Simulation summary

Q: What does SCAN give for B2 TiOs (Pm-3m)?
A: The cell volume per atom is 14.4 Å3/atom.
In experiments on it, the volume is 14.47 Å³/atom (diffraction).

Q: What does vdW-DF-cx give for ordered Mg0.75Cd0.25 (P6_3/mmc)?
A: The length of lattice vector a is 6.264 Å and the c lattice constant is 5.063 Å.
As measured, it has a = 6.306, c = 5.08 Å (DO19).

Q: What does BEEF-vdW, with its ensemble's spread give for TeCl4 (C2/c)?
A: The E_f is -0.76 eV per atom.
As measured, it has a formation enthalpy of -326.4 kJ/mol (298 K).

Q: What does SCAN give for B1 SrSe?
A: The second-order elastic constant C33 is 111 GPa, the second-order elastic constant C44 is 23.3 GPa and the second-order elastic constant C66 is 23.3 GPa.

Q: What does revPBE give for perovskite KCuF3 (I4/mcm)?
A: The length of lattice vector a is 6.234 Å and the c lattice constant is 7.980 Å.
Measurements on it find a = 5.855, c = 7.852 Å (tetragonal distorted perovskite, X-ray diffraction).

Q: What does LDA give for AgCd2GaS4 (Pmn21)?
A: The length of lattice vector a is 7.958 Å, the b lattice parameter is 6.805 Å and the c lattice constant is 6.507 Å.
In experiments on it, a = 8.139, b = 6.939, c = 6.601 Å (on the paper's own axes).

Q: What does DD-r2SCANH with spin-orbit coupling give for Cs2TeI6 (Fm-3m) (geometry from r2SCAN plus rVV10 nonlocal correlation)?
A: The theoretical VBM–CBM gap is 2.01 eV.
Experimentally, Cs2TeI6 (Fm-3m) has a band gap of 1.5 eV (indirect).

Task: estimate the r2SCAN0 result for α-Sr3(PO4)2 (R-3m).
Answer: length of lattice vector a 5.366 Å and c lattice constant 19.713 Å
When it is measured, a = 5.389, c = 19.79 Å (rhombohedral, hexagonal axes).

Task: estimate the optB88-vdW result for LaAu2Ge2 (I4/mmm).
Answer: E_f -0.60 eV per atom

Task: estimate the BEEF-vdW result for pyrite-type MnSe2 (remark: in its own antiferromagnetic order).
Answer: magnetic moment per atom 0.00 μB per atom
As measured, MnSe2 (P-3m1) has a saturation moment per atom of 1.3 μB (monolayer, film, approximate, MBE-grown on GaSe-seeded GaAs).

Q: What does PBE give for LaSbS2Br2 (P21/c)?
A: The theoretical min. direct gap is 2.21 eV.

Q: What does vdW-DF2 give for DyVO4 (I4_1/amd)?
A: The E_f is -3.39 eV per atom.

Task: estimate the BEEF-vdW, with its ensemble's spread result for α-Ta5Si3 (I4/mcm).
Answer: E_f -0.61 eV per atom
In the lab, Ta5Si3 (I4/mcm) shows a formation enthalpy of -76 kcal/mol (298 K).

Task: estimate the PBE+U result for KFeO2 (Pbca).
Answer: Fe spin magnetic moment m_s 3.57 Bohr magnetons
When it is measured, the ordered moment is 3.91 μB (for Fe, neutron powder diffraction).

Q: What does PBE give for inverse spinel MgIn2S4 (Imma)?
A: The E_f is -0.82 eV per atom.

Task: estimate the HSE06 with spin-orbit coupling result for antifluorite Na2Se (geometry from r2SCAN plus rVV10 nonlocal correlation).
Answer: theoretical VBM–CBM gap 2.92 eV